Calculated properties

Formula	Space group	Case	measured	Theory	Remark	Result
strontium lead zirconium oxide (Sr₂PbZrO₆)	Fm-3m	at a pressure of 5 GPa	-	WC	-	theoretical lowest direct bandgap 3.045 eV
titanium tantalum carbide (TiTaC₂)	Pmmn	strained +1.5% in shear between [001] and [100]	-	DFT (PBEsol)	-	N(E) within ~0.2 eV of E_F 0.298 states/eV per atom; strain energy 2.002 meV/atom; shear component of the stress tensor 4.027 GPa
Au₇Ag intermetallic	Pmmm	+0.75% axial strain in the [001] direction	-	DFT (PBEsol)	-	atomic volume 16.9 Å³/atom
platinum cobalt arsenide (PtCo₂As₂)	Ibam	-	-	DFT (PBE)	-	largest local magnetic moment (spin contribution) 0.000 Bohr magnetons
aluminum vanadium nitride (Al₃V₃N₈)	P-6	-	-	MACE-MPA-0 (machine-learned potential)	without LO-TO splitting	ω_max(Γ) 791 cm-1
strontium magnesium arsenide (SrMg₂As₂)	P-3m1	using the CaMg₂As₂ cell parameters	-	DFT (PBE)	-	lowest zone-center optical phonon frequency (negative if imaginary) 112.1 cm-1; average electronic part of the relative permittivity 8.794; directionally averaged long-wavelength refractive index 2.966
copper indium aluminum oxide (Cu₃In₂AlO₆)	C2/m	+2% axial strain in the [100] direction	-	DFT (PBEsol)	-	largest O–ligand distance in the first coordination shell 2.184 Å; ⟨ε_⊥⟩ -0.754 %
LiMg	P-6m2	+1.5% biaxial strain in the (10-10) plane	-	DFT (PBE)	-	cell length c 5.142 Å; density 1.207 g/cm3; mean nearest-neighbour (NN) spacing 3.082 Å; d_min(Li–first shell) 3.082 Å; largest Li–ligand distance in the first coordination shell 3.179 Å; strain along the (10-10) plane normal -1.896 %
tungsten molybdenum oxide (WMoO₆)	P4cc	-	-	PBE0@PBE	-	theoretical energy gap 3.09 eV
theta-dinickel silicide	P6₃/mmc	-	-	revPBE	-	N(E) within ~0.2 eV of E_F 0.549 states/eV per atom
CaHfAg₂Sn₄ intermetallic	P4/mmm	-	-	DFT (PBE)	doubtful	N(E) within ~0.2 eV of E_F 0.424 states/eV per atom
PtIn₂ intermetallic	Fm-3m	at a pressure of 3 GPa	-	SevenNet-0 (machine-learned potential)	without LO-TO splitting	ω_max(Γ) 119 cm-1
indium gallium copper oxide (InGaCuO₄)	R3m	-	-	HSEsol	-	net magnetization 0.14 μB/atom
copper(III) oxide (Cu₂O₃)	Pn-3m	-	-	DFT-LDA	-	atomic volume 9.6 Å³/atom
Hf3S4Se2	-	sheet, -1% uniaxial strain in its plane, at right angles to a shortest lattice vector	-	DFT (PBE)	doubtful	electron band mass 0.40 m_0
ZrNbSiGe	Pmm2	-	-	DFT (PBE)	-	N(E) within ~0.2 eV of E_F 0.521 states/eV per atom
W₆Ag intermetallic	Fmmm	-0.8% (100) biaxial strain	-	PET-OMAD-S (machine-learned potential)	-	atomic volume 15.7 Å³/atom
cubic scandium oxide	-	-	band gap 6.3 eV	DFT (PBE)	-	theoretical energy gap 3.91 eV
platinum silicide (PtSi)	Fm-3m	-	PtSi (Pnma): formation enthalpy -120 kJ/mol, or -0.62 eV/atom (298.15 K)	PET-OMAD-S (machine-learned potential)	-	formation enthalpy -0.36 eV per atom
CdHgTe2	P-6m2	at 0.5 GPa	-	DFT (PBE)	-	atomic volume 35.2 Å³/atom
CoPtNi intermetallic	Imm2	+2% (001) biaxial strain	-	EAM (force field)	-	strain energy 7.976 meV/atom; half-trace of the in-plane stress tensor (compression negative) 5.316 GPa
Cs₄SeS₄	P-43m	-	-	HSE06@PBE	-	theoretical energy gap 1.98 eV
yttrium scandium indium nitride (Y₂Sc₄InN₇)	I4mm	-	-	MACE-MPA-0+D3(BJ) (machine-learned potential)	-	bulk modulus B_0 184 GPa
RhCu intermetallic	Pmma	-	-	PET-OMat-S (machine-learned potential)	-	formation enthalpy 0.12 eV per atom